Task: estimate the LDA result for Ca3PBi (Pmm2).
Answer: density of states within about 0.2 eV of the Fermi energy 0.367 states/eV per atom

Q: What does PBE give for Ni4GeSi3 (R3, no. 146)?
A: The calculated density is 6.787 g/cm^3, the average nearest-neighbor distance is 2.385 Å, the unit-cell edge length a is 6.436 Å, the length of lattice vector c is 8.015 Å and the mean Ni-site bond distance (CN = 13) is 2.621 Å.

Q: What does GFN1-xTB (tight binding) give for Si3CGe2 (P3m1, no. 156) (ε_biax = +2.25% in the (0001) plane)?
A: The density of states within about 0.2 eV of the Fermi energy is 0.046 states/eV per atom, the total energy per atom referenced to zero strain is 9.362 meV atom⁻¹ and the average in-plane stress (σxx + σyy)/2 (tensile > 0) is 3.771 GPa.

When GaP0.6As0.4 (alloy, F-43m) is measured, the smallest direct gap is 2.16 eV (polycrystal, 1e+17 carriers per cm³, 300 K, electroreflectance).
Task: estimate the HSEsol result for Ga5P3As2 (R3m).
Answer: theoretical minimum direct band gap 1.663 eV

Q: What does PET-MAD-S 1.6 (machine-learned potential) give for CsTe2O6 (R-3m, no. 166) (ε_biax = +1% in the (11-20) plane) (remark: doubtful)?
A: The total energy per atom referenced to zero strain is 2.499 meV atom⁻¹ and the average in-plane stress (σxx + σyy)/2 (tensile > 0) is 2.476 GPa.

Q: What does PBE give for Cu4InGa3O8 (P-3m1, no. 164)?
A: The E_form is -1.24 eV per atom.

Q: What does PBEsol give for FeCoMn (P3m1, no. 156) (remark: doubtful)?
A: The magnetic moment is 0.07 μ_B/atom.

Q: What does r2SCAN give for In2PAs (P-4m2, no. 115)?
A: The theoretical minimum direct band gap is 0.519 eV.

Task: estimate the optB88-vdW result for WMo3Te8 (Imm2, no. 44) (at p = 1.5 GPa) (remark: doubtful).
Answer: electron effective mass m* 0.54 m_e

Q: What does MACE-MPA-0 (machine-learned potential) give for Zn4Te3O (Cm, no. 8)?
A: The average volume per atom is 25.9 Å3/atom.

As measured, GaAs (F-43m) has a volume of 22.59 Å³/atom (diffraction).
Task: estimate the GFN1-xTB (tight binding) result for SC16 gallium arsenide.
Answer: average volume per atom 22.1 Å3/atom

Q: What does PBE0@PBE give for ZrGeSi2O8 (P2/m, no. 10) (ε_biax = -2% in the (100) plane)?
A: The theoretical band gap is 4.11 eV.

Q: What does PBEsol give for HgZnO2 (R3m, no. 160)?
A: The E_form is -0.81 eV per atom.

Q: What does PET-OMat-S (machine-learned potential) give for Co5Ag6Ir (P3m1, no. 156)?
A: The G_Hill is 43.68 GPa, the Young's modulus (Voigt–Reuss–Hill average) is 118.1 GPa, the elastic constant C11 is 222.9 GPa, the elastic constant C12 is 119.0 GPa, the elastic constant C13 is 81.09 GPa and the elastic constant C33 is 198.8 GPa.

Q: What does PBE+D3(BJ) give for BiSbSTe2 (R3m, no. 160) (ε_biax = +1% in the (0001) plane)?
A: The electron effective mass m* is 0.20 m_e.

Q: What does GW (G₀W₀@PBE) give for Mg2ZnO3 (P-3m1, no. 164)?
A: The theoretical band gap is 5.22 eV.